At the LDA+U level, Rb2AuCuO4 (Amm2) (on the lattice of Cs2AuCuO4) shows a theoretical lowest direct band-gap energy E_dir of 0.987 eV. According to LDA, ordered MgS0.5Se0.375Te0.125 (P3m1) (+2.25% biaxial strain parallel to (0001)) has a theoretical lowest direct band-gap energy E_dir of 1.040 eV. At the LDA level, ordered Ge0.5Si0.5C (P6_3mc) shows a theoretical lowest direct band-gap energy E_dir of 3.557 eV. According to HSE06, Na2LiSc3S6 (P2/m) (20 GPa) has a theoretical lowest direct band-gap energy E_dir of 0.303 eV. At the PBE0@PBE level, BaPbSr2Hf4O12 (I4/mmm) shows a theoretical lowest direct band-gap energy E_dir of 5.868 eV. At the HSE06 level, a 2D form of gallium telluride (with the lattice vectors of GaSe) shows a theoretical lowest direct band-gap energy E_dir of 2.999 eV. At the GW (G₀W₀@PBE) level, CsPbClBr2 (P4/mmm) (2 GPa) shows a theoretical lowest direct band-gap energy E_dir of 2.495 eV. Experiment gives CsPbClBr2 (alloy, Pnma) at ambient pressure a band gap of 2.59 eV. According to GW (G₀W₀@PBE), half-Heusler TiCoSb (F-43m) (at 4 GPa) has a theoretical lowest direct band-gap energy E_dir of 2.062 eV.